When γ-germanium(IV) nitride (+1.5% biaxial strain in the (001) plane) is calculated with PBE+D3(BJ), the V/N is 10.4 Å³ per atom.

When CoVTe4 (P-6m2) is calculated with DFT-LDA, the D(E) averaged from about 0.2 eV below to about 0.2 eV above EF is 0.739 states/eV per atom, the degree of spin polarisation around EF is -28.99 % and the maximum local spin moment is 0.612 μ_B.

When FeAsCl (Pmn21) is calculated with DFT (r2SCAN), the computed band gap Eg is 0.71 eV.

When ordered Sn0.5Ge0.25Si0.25 (Cm) is calculated with PET-OMat-S (machine-learned potential), the formation energy per atom is 0.08 eV per atom.

When Ga2BAs3 (P3m1) (-1% biaxial strain in the (0001) plane) is calculated with DFT (r2SCAN), the E(ε) − E(0) is 2.492 meV atom⁻¹ and the avg. in-plane stress (+ = tension) is -1.969 GPa.

When SnGe7 (alloy, Fd-3m) is measured, the band gap is 0.44 eV (film, 295 K, micro-photoluminescence peak of the direct band-edge emission). When SnGe7 (P3m1) (+3% biaxial strain in the (0001) plane) is calculated with MS2, the computed band gap Eg is 0.00 eV.

We ran DFT (PBEsol) on Ga2CO (P-6m2) and found that its V/N is 11.6 Å³ per atom.

When GaAl2PAs2 (P3m1) (at 1.5 GPa) is calculated with DFT (PBEsol), the lowest ω_opt(Γ) (< 0 if imaginary) is 58.47 cm^-1 and the ⟨ε∞⟩ is 10.07.